Crystal & Space group & System & Method & Remark & Result & experiment \\
\hline
AlFe$_{6}$Ge & P4/mmm & - & DFT-r2SCAN & - & largest atomic magnetic moment 2.70 μB; magnetic polarization J 1.80 T; abs((N_↑ − N_↓)/(N_↑ + N_↓)) at E$_{F}$ 34 %; energy change from FM to the most stable non-FM ordering 47 meV per magnetic atom & - \\
AlTi$_{3}$C$_{2}$(10$\bar{1}$0) & P6$_{3}$/mmc & - & r²SCAN+rVV10 & - & surface energy 2.40 J/m^2 & - \\
In$_{4}$PdLa(100) & Cmcm & - & DFT-r2SCAN & - & vacuum work function 3.97 eV & - \\
MoIn31P32 & P-43m & - & r²SCAN+rVV10 & - & bulk elastic modulus 71 GPa & - \\
InGaS3 & Cmc21 & - & G0W0 from r²SCAN (with r²SCAN's spin-orbit coupling added) & - & computed smallest direct gap from G0W0 with spin-orbit coupling 3.17 eV; computed energy difference between the lowest direct and fundamental quasiparticle gaps (G₀W₀ including spin–orbit coupling) 0.15 eV & - \\
Pd$_{4}$Mn & I4/m & - & DFT-r2SCAN & - & elongation of the equilibrium crystal habit 1; flatness of the crystal's equilibrium form 1; ⟨γ⟩_Wulff 1.566 J/m^2; formation energy of a 5-nanometer particle -0.104 eV atom⁻¹; Wulff crystal sphericity 0.92 & - \\
Sn$_{2}$CuBa(150) & Cmcm & - & DFT-r2SCAN & - & surface energy 0.62 J/m^2 & - \\
GaCu$_{2}$Ba(10$\bar{1}$4) & R$\bar{3}$m & - & DFT-PBEsol & - & surface energy 0.84 J/m^2 & - \\
HfCrSi & Pnma & (012) surface & DFT-r2SCAN & - & surface energy 2.32 J/m^2 & - \\
Ta2Nb6W & I4/mmm & - & DFT-r2SCAN & - & formation energy per atom -0.02 eV atom⁻¹ & - \\
Sc3Rh4Cu & P4/mmm & - & DFT-r2SCAN & - & transport spin polarization (negative if minority spins dominate) 0.00 %; min. plasma freq. over all directions 4.44 eV; largest plasma energy ħω_p along any direction 4.79 eV; resistivity scaling figure of merit ρ$_{0}$ × λ 13.3 10⁻¹⁶ Ω m²; (ρλ)_min (best transport axis) 13.2 10⁻¹⁶ Ω m²; product of bulk resistivity and mean free path along the least favourable axis 13.5 10⁻¹⁶ Ω m² & - \\
Ge2AsTe4 & C2/m & - & r²SCAN+rVV10 & - & bulk elastic modulus 44 GPa & - \\
AlMo$_{3}$V$_{4}$ & P4/mmm & - & DFT-PBEsol & - & computed electronic band gap 0.00 eV & - \\
Dy$_{2}$OS$_{2}$ & Pnma & - & DFT-HSE06 & 4f levels left out & computed electronic band gap 3.14 eV & - \\
Sn$_{6}$SiO$_{8}$(110) & F$\bar{4}$3m & - & the study of adsorption in HSE06+D4 (starting from r²SCAN's structures) & - & E$_{ads}$ of CO (HSE06+D4) -0.20 eV & - \\
PuSb$_{3}$ & C2/m & - & DFT-r2SCAN & - & formation energy per atom -0.44 eV atom⁻¹ & - \\
Al$_{2}$CuLiTe$_{4}$ & I$\bar{4}$2m & - & optB86b-vdW & - & formation energy per atom -0.49 eV atom⁻¹ & - \\
HfZr3O & R3 & - & r²SCAN+rVV10 & - & net magnetic moment μ 0.00 μB per atom & - \\
InCrTeO6 & P-31c & - & r²SCAN+U+rVV10 & - & density 6.35 g/cm^3; energy relative to competing phases 14 meV per atom & - \\
AlNbSc$_{2}$B$_{8}$ & P6/mmm & - & DFT-r2SCAN & - & net magnetic moment μ 0.00 μB per atom & - \\
Zr$_{12}$CdCa$_{7}$O$_{32}$ & Cm & - & DFT-r2SCAN & - & net magnetic moment μ 0.00 μB per atom & - \\
V2Ru3Be & P-3m1 & (01-11) surface & DFT-r2SCAN & - & surface energy 3.28 J/m^2 & - \\
Y2PS & I41/amd & - & r²SCAN+rVV10 & - & density 4.58 g/cm^3; energy relative to competing phases -9 meV per atom; cohesive energy 6.00 eV atom⁻¹; electronic density of states at the Fermi level N(E$_{F}$) 0.29 per eV per atom & - \\
Pd$_{32}$Fe$_{31}$P & I4/mmm & - & DFT-r2SCAN & - & net magnetic moment μ 1.70 μB per atom & - \\
NbLiN$_{2}$ & Pnma & - & r²SCAN+rVV10 & - & density 4.54 g/cm^3; energy relative to competing phases 9 meV per atom; cohesive energy 5.66 eV atom⁻¹ & - \\
chalcopyrite GaAgSe$_{2}$ & I$\bar{4}$2d & - & DFT-HSE06 & - & computed lowest direct bandgap 1.44 eV & band gap = 1.8 eV (powder, optical band gap) \\
Ga$_{2}$SbP(112) & P$\bar{4}$m2 & - & the study of adsorption in HSE06+D4 (starting from r²SCAN's structures) & - & adsorption energy of hydrogen from HSE06 with the D4 dispersion correction 0.24 eV & - \\
Hg$_{3}$TeS$_{2}$ & Cc & - & the study of doping limits (r²SCAN, against HSE06's band edges) & - & p-type doping limit relative to the valence band maximum 0.06 eV & - \\
Ca$_{10}$Si$_{3}$O$_{24}$S$_{3}$F$_{2}$ & P$\bar{6}$ & - & an estimate of Ce³⁺'s light (r²SCAN+U ΔSCF and a learned potential's force constants) & - & estimated Stokes shift for trivalent cerium 0.98 eV; estimated FWHM of each of the two Ce³⁺ emission bands at 300 K 396 meV & - \\
ZnCd$_{2}$MgSe$_{4}$ & I$\bar{4}$ & - & DFT-HSE06 & - & computed lowest direct bandgap 2.23 eV & - \\
In$_{2}$Pt(331) & Fm$\bar{3}$m & - & r²SCAN+rVV10 & - & vacuum work function 4.38 eV & - \\
Ga$_{2}$PdY & Cmcm & - & r²SCAN+rVV10 & - & net magnetic moment μ 0.00 μB per atom & - \\